Computed values

Mn2Ga5 in P4/mbm, no. 127 (at p = 12 GPa) was studied in DFT-LDA, where its calculated band gap Eg equals 0.0 eV.
Within LAK, simple cubic BaBiO3 (at p = 4 GPa) is found to have a N(E) within ~0.2 eV of EF of 0.149 states/eV per atom.
Within LAK, Ba2FeBiO6 in Fm-3m, no. 225 (remark: not the ground state) is found to have a calculated band gap Eg of 0.0 eV.
Within DFT (PBEsol), Na2TlCl5 in I4mm, no. 107 is found to have a frequency of the lowest Γ-point optical mode (negative values denote imaginary frequencies) of -34.80 cm-1, a lowest photon energy hν with α ≥ 10 μm⁻¹ of 2.959 eV, a power reflection coefficient at 589 nm of 8.281 %, a 589 nm refractive index of 1.808, a 589 nm extinction coefficient of 0.000 and a 193 nm refractive index of 1.765.
beta-Li3TaO4 (at p = 10 GPa) was studied in PBE0, where its calculated band gap Eg equals 6.8 eV. Measurements on Li3TaO4 (C2/c) at ambient pressure find a smallest direct gap of 4.85 eV (diffuse reflectance).
Y2Bi4O9 in C2/m, no. 12 was studied in DFT (PBEsol), where its calculated band gap Eg equals 1.1 eV.
PbHg3SSe3 in P3m1, no. 156 was studied in DFT (PBEsol), where its volume per atom equals 30 Å³ per atom.
Fe2CoNi in P4/mmm, no. 123 ((110) plane strained biaxially by -4.5%) was studied in DFT (PBEsol), where its strain perpendicular to the (110) plane equals 3.197 %.
TiFeIr6 in P-6m2, no. 187 was studied in DFT (r2SCAN) (remark: not the ground state), where its N(E) within ~0.2 eV of EF equals 0.746 states/eV per atom, its spin polarization P close to the Fermi level equals 35.44 %, its polycrystalline shear modulus in the Voigt-Reuss-Hill approximation equals 154.1 GPa, its Young's modulus E in the Hill approximation equals 396.2 GPa, its C11 equals 544.9 GPa and its C12 equals 189.9 GPa.
Within r2SCAN+D3(BJ), ordered Bi2Se1.5Te1.5 in R3m, no. 160 is found to have a density of 7.590 g/cm^3, an average nearest-neighbor distance of 3.012 Å, a unit cell dimension a of 4.263 Å, a length of lattice vector c of 60.71 Å and an average distance from the Se site to its first coordination shell of 3.048 Å.
Within r2SCAN+rVV10, InGaS3 in Cmc21, no. 36 ((010) plane strained biaxially by -2.4%) is found to have a directionally averaged hole effective mass (harmonic mean) of 0.843 m₀.
PtNiAl2 in I-4m2, no. 119 was studied in DFT-LDA, where its N(E) within ~0.2 eV of EF equals 0.231 states/eV per atom, its mean Fermi velocity ⟨vF⟩ equals 7.961 10⁵ m/s, its energy relative to the Fm-3m phase equals 41.49 meV per atom, its polycrystalline shear modulus in the Voigt-Reuss-Hill approximation equals 59.48 GPa, its Young's modulus E in the Hill approximation equals 162.7 GPa and its Poisson's ratio (Voigt–Reuss–Hill average) equals 0.367.
LaAlSiO in P63mc, no. 186 (at p = 2.5 GPa) was studied in DFT (PBEsol), where its calculated direct gap Eg,dir equals 0.956 eV.
Within SevenNet-0 (machine-learned potential), AgNi3Al4 in P4/mmm, no. 123 is found to have a compression modulus of 143 GPa.
CaCrO3 in Pm-3m, no. 221 was studied in RPA@r2SCAN (remark: not the ground state), where its formation energy from the elements equals -2.5 eV/atom.
Co7Al in Fm-3m, no. 225 ((001) plane strained biaxially by +1.5%) was studied in DFT (PBEsol), where its volume per atom equals 11 Å³ per atom.
Within DFT (r2SCAN), ordered Ta0.5Nb0.5As in Cm, no. 8 is found to have a volume per atom of 18 Å³ per atom.
Mo10B4AsP in I422, no. 97 (under uniaxial strain of -1% in the [100] direction) was studied in DFT-LDA, where its calculated band gap Eg equals 0.0 eV.
Within hybrid DFT (HSE06), In2B2N3As in R3m, no. 160 is found to have a calculated band gap Eg of 0.0 eV.
Within MACE-MPA-0 (machine-learned potential), Ta2VO6 in P42/mnm (+2% biaxial strain in the (100) plane) (remark: not the ground state) is found to have an energy relative to the unstrained structure of 7.048 meV per atom and an average in-plane stress (σxx + σyy)/2 (tensile > 0) of 4.833 GPa.
Within DFT-LDA, ZrAu4 in I4/m, no. 87 is found to have a N(E) within ~0.2 eV of EF of 0.390 states/eV per atom.
Rh3Co in Pm-3m, no. 221 (under uniaxial strain of -1.5% in the [110] direction) was studied in PBEsol+SOC, where its net magnetic moment μ equals 0.7 μ_B/atom.
Within WC, TiTa2Ge2 in P4/mbm, no. 127 (shear strain of +6.75% between the [001] and [100] directions) is found to have a N(E) within ~0.2 eV of EF of 0.349 states/eV per atom.
Within DFT (PBEsol), KTi2PbO6 in C2/c, no. 15 is found to have a volume per atom of 16 Å³ per atom.